First-principles data

Experimentally, SiO2 (amorphous) has a mean surface energy of 0.26 J/m² (siloxane (Si-O-Si) surface).
Q: What does DFT-r2SCAN give for the (0 0 1) facet of moganite (SiO2) (13.7 Å film)?
A: The surface energy is 2.38 J/m2.

Q: What does DFT-PBEsol give for the (110) surface of L10 NiFe (P4/mmm) (10.5 Å film)?
A: The density of states within about 0.2 eV of the Fermi level is 0.861 states/eV per atom and the largest spin moment on one atom is 2.913 μB.

Q: What does DFT-r2SCAN give for F substituting for O (next to 2 Ta and 1 Y) in YScTa2O8 (P2) (6.25% F)?
A: The lattice constant a is 4.978 Å, the lattice constant b is 5.718 Å, the lattice constant c is 5.216 Å, the mean distance from the doped site to its 3 nearest neighbours is 2.204 Å and the change in volume per atom is 1.405 %.

Measurements on Nb (Im-3m) find a volume of 18.07 Å³/atom (diffraction).
Q: What does DFT-PBEsol give for Nb?
A: The volume is 17.5 Å³/atom.

Task: estimate the DFT-PBEsol result for the (1 1 0) facet of TaNbC2 (No. 123) (4.5 Å film).
Answer: mean distance to the nearest neighbour 2.130 Å, distance between the film's outermost nuclei 2.260 Å and shortest distance between two atoms 2.117 Å

Q: What does DFT (LDA) give for CaMgSi (No. 62) (remark: doubtful: it includes the strain energy of another functional's geometry)?
A: The formation energy is -0.50 eV/atom.

Task: estimate the PBE+D3(BJ) result for a nanosheet of W2MoS6 (No. 8) (2 layers).
Answer: computed smallest direct gap 1.621 eV

Task: estimate the DFT-PBEsol result for the (010) surface of TiNbSi4 (Amm2) (5.3 Å film).
Answer: surface energy 2.19 J/m2

Task: estimate the DFT-PBE result for the (0001) surface of WPb2 (P6222) (7.6 Å film).
Answer: work function 4.17 eV

Task: estimate the DFT-PBE result for the (1 0 0) facet of Cr2PAs (No. 31) (6.2 Å film) (remark: doubtful).
Answer: work function 4.26 eV

Task: estimate the DFT-PBE result for the (0 0 1) facet of Nb5CN4 (No. 87) (4.4 Å film).
Answer: density of states within about 0.2 eV of the Fermi level 0.469 states/eV per atom

Task: estimate the SevenNet-l3i5 (machine-learned potential) result for SnSiO4 (No. 20).
Answer: volume 17.5 Å³/atom

Q: What does rev-vdW-DF2 give for Ta-site Sn (Sn_{Ta}) in Cu3TaSe3S (No. 160) (1 in 4)?
A: The computed widest gap near the Fermi level is 1.236 eV and the computed gap between filled and empty levels is 0.000 eV.

Task: estimate the DFT-PBEsol result for GaAlBi2 (P-4m2).
Answer: volume 31.8 Å³/atom

Q: What does AM05 give for AgCdIn (No. 69)?
A: The density of states within about 0.2 eV of the Fermi level is 0.309 states/eV per atom.

Task: estimate the PET-OMAD-S (machine-learned potential) result for neutral Te on the Bi site (Te_{Bi}) in PtBiTe (No. 198) (24-atom cell, from the pure elements).
Answer: formation energy 0.31 eV

Task: estimate the rigid-ion Morse (force field) result for CaMgGe4O10 (No. 1).
Answer: elastic Debye temperature 580.1 K

Task: estimate the r2SCAN+D4 result for Mg6As2BiSb (No. 42).
Answer: computed widest gap near the Fermi level 0.537 eV and computed gap between filled and empty levels 0.537 eV

Q: What does PBE+D3 give for the (0 1 0) facet of Ga2AlAs3 (No. 44) (12.2 Å film)?
A: The electron affinity is 4.09 eV.

Q: What does rVV10 give for a nanosheet of MnFeP2Te6 (No. 146) (1 layer)?
A: The cleavage energy is 0.44 J/m2.

Q: What does r2SCAN+D3(BJ) give for MoSeTe (No. 31)?
A: The density of states within about 0.4 eV of the Fermi level is 0.277 states/eV per atom.

Task: estimate the DFT-PBEsol result for the (100) surface of Ag2CuIn (I-4m2) (6.1 Å film).
Answer: work function 4.30 eV

Task: estimate the DFT (LDA) result for the (010) surface of Ge5SSe2Te2 (Cm) (8.0 Å film).
Answer: ionization potential 4.93 eV

Q: What does DFT-PBEsol give for the (1 0 0) facet of BaFe2OS2 (No. 59) (7.7 Å film) (remark: doubtful)?
A: The spin polarisation near the Fermi level is -9.04 %.

Q: What does DFT-PBE give for a neutral O interstitial (O_{i}) in LiFeP (No. 129) (24-atom cell) (remark: doubtful: the average over energy may be far from the value at the Fermi level itself, and can even change the other way)?
A: The density of states within about 0.4 eV of the Fermi level is 0.437 states/eV per atom.

Task: estimate the DFT-PBEsol result for a neutral vacant Mn site (Va_{Mn}) in MnB2 (No. 191) (24-atom cell, B-rich).
Answer: formation energy 0.43 eV

Measurements on FeB (Pnma) find an ordered moment of 1.1 μB (for Fe, 4 K, magnetisation).
Q: What does DFT-PBE give for beta-FeB (Pnma)?
A: The density of states within about 0.2 eV of the Fermi level is 0.788 states/eV per atom, the spin polarisation near the Fermi level is -68.34 % and the largest spin moment on one atom is 1.232 μB.

Task: estimate the DFT-r2SCAN result for the (1 0 0) facet of CuAuSn (No. 139) (8.1 Å film) (remark: doubtful: it includes the strain energy of another functional's geometry).
Answer: surface energy 0.84 J/m2

Task: estimate the DFT (LDA) result for Cs5KCl6 (No. 12).
Answer: formation energy -2.14 eV/atom

Q: What does r2SCAN+rVV10 give for V2CO2 (No. 119) (remark: doubtful: it includes the strain energy of another functional's geometry)?
A: The formation energy is -1.49 eV/atom.

Q: What does SevenNet-l3i5 (machine-learned potential) give for Ba3SrMn4O12 (No. 164) (remark: not the ground state; doubtful: the cell and its end members may not have kept one structure)?
A: The energy of mixing from SrMnO3 and BaMnO3 in the P63/mmc structure is 10.58 meV/atom.

Task: estimate the DFT-r2SCAN result for a neutral vacant Ti site (Va_{Ti}) in TiWN (No. 156) (27-atom cell) (remark: doubtful: the average over energy may be far from the value at the Fermi level itself, and can even change the other way).
Answer: density of states within about 0.4 eV of the Fermi level 0.380 states/eV per atom